DFT results

LaNiSi (Fdd2) by HSE06 hybrid DFT -> computed E_gap 0.0 eV; vs measured: LaNiSi (I41md): band gap 0 eV (a metal, no gap)
AlB2N3 (P3m1) by GGA-PBEsol -> computed E_gap 2.8 eV
LaGa2 (Fd-3m) by AM05 -> computed E_gap 0.0 eV; vs measured: LaGa2 (P6/mmm): band gap 0 eV (a metal, no gap)
BeZnGeTe4 (I-4) by r²SCAN0 -> computed E_gap 1.7 eV